NbMoSe4 (Pmma) by LDA (remark: doubtful: it includes the strain energy of another functional's geometry) -> energy of formation -0.80 eV per atom
HfAu4 (I4/mmm) by rMS-RPBEl (remark: doubtful: it includes the strain energy of another functional's geometry) -> energy of formation -0.41 eV per atom
Ba3Bi2N7 (I4/mmm) by LDA (remark: doubtful: it includes the strain energy of another functional's geometry) -> energy of formation 0.19 eV per atom
ScHfTi2N4 (P2/m) by r²SCAN -> energy of formation -2.05 eV per atom
NTe (P-6m2) by r2SCAN+rVV10 -> energy of formation 1.48 eV per atom
Cu2ZnSnS4 (Pmn21) by GGA-PBEsol -> energy of formation -0.48 eV per atom [measured: Cu2ZnSnS4 (I-4): formation enthalpy = -467.6 kJ/mol]
In4AlP2Sb3 (C2) by N12 (remark: doubtful: it includes the strain energy of another functional's geometry) -> energy of formation 0.12 eV per atom
Ir2CoPtSi2 (P3m1) by r²SCAN -> energy of formation -0.40 eV per atom
ordered Mg0.25Cd0.75O (Cmmm), Imma order by HSE -> energy of formation -1.42 eV per atom
Ti2MoSe2Te4 (P3m1) by r2SCAN-L (remark: doubtful: it includes the strain energy of another functional's geometry) -> energy of formation -0.68 eV per atom
Pd4InGa5 (Cm) by SOGGA -> energy of formation -0.55 eV per atom
TiCr3C2N2 (C2/m) by GGA-PBEsol -> energy of formation -0.57 eV per atom